Calculated properties

crystal & space group & system & expt. & method & remark & result \\
\hline
Mg1 O5 Zr2 & Cmcm & at p = 5 GPa & - & rigid-ion Morse (force field) & - & atomic volume 13 Å^3/atom \\
α-GeSe & - & - & bulk modulus = 37.9 GPa & rev-vdW-DF2 & - & bulk modulus B 29 GPa \\
Hf2 N5 Zr3 & C2/m & under biaxial strain of -2.4% in the (010) plane & - & GGA-PBEsol & - & atomic volume 11 Å^3/atom \\
Bi2 Cd1 Hf1 & R-3m & - & - & GGA-PBE & - & atomic volume 29 Å^3/atom \\
Ge2 Sb1 Sc1 Te5 & P3m1 & uniaxially strained by +0.8% along [1-100] & - & HSE & - & calculated minimum direct band gap 0.633 eV \\
O1 Pb3 Sn1 & Pm-3m & - & - & GGA-PBE & doubtful & average DOS within approximately ±0.2 eV of the Fermi level 0.220 states/eV per atom \\
Hg2 La1 & P6/mmm & - & volume = 25.83 Å³/atom (diffraction) & GGA-PBEsol & - & atomic volume 25 Å^3/atom \\
Cd2 Se1 Te1 & P-4m2 & - & - & DFT-LDA & doubtful: it includes the strain energy of another functional's geometry & total energy with respect to the P3m1 structure -6.79 meV per atom \\
Hf1 Se6 Sn1 Zr1 & P3m1 & - & - & revPBE & - & directionally averaged hole effective mass (harmonic mean) 0.276 m₀ \\
Ge1 Li2 S4 Sr1 & I-42m & under biaxial strain of +0.8% in the (001) plane & - & GGA-PBE & - & directionally averaged hole effective mass (harmonic mean) 0.738 m₀ \\
Cd1 Hg5 S6 & P1 & - & - & SevenNet-0 (machine-learned potential) & without LO-TO splitting & highest-frequency Γ mode without LO–TO splitting 339 cm^-1 \\
Co1 Cu1 Ti2 & P4/mmm & under uniaxial strain of +2% in the [100] direction, other dimensions fixed & - & EAM (force field) & - & strain energy 3.620 meV per atom; uniaxial tensile stress (negative in compression) 3.923 GPa \\
hexagonal perovskite CsMgCl3 & - & under biaxial strain of -3% in the (0001) plane & - & DFT-LDA & - & lowest optical phonon frequency at Γ (imaginary shown as negative) 48.83 cm^-1 \\
Bi2 O6 Zn1 & P4_2/mnm & - & - & SevenNet-l3i5 (machine-learned potential) & - & atomic volume 14 Å^3/atom \\
Hf2TaCN2 & Pm & - & - & PET-MAD-S 1.6 (machine-learned potential) & - & GH 143.8 GPa; Hill-averaged Young's modulus 358.6 GPa; isotropic Poisson ratio (VRH) 0.247; longitudinal acoustic velocity (polycrystalline average) 5.560 km s⁻¹; transverse elastic wave velocity in the polycrystal 3.222 km s⁻¹; θD^el 471.0 K \\
Se1 Te1 W1 & - & nanosheet, uniaxial Δa/a0 = -0.5%, with a the shortest lattice vector & - & GGA-PBEsol & - & calculated band gap Eg 1.4 eV \\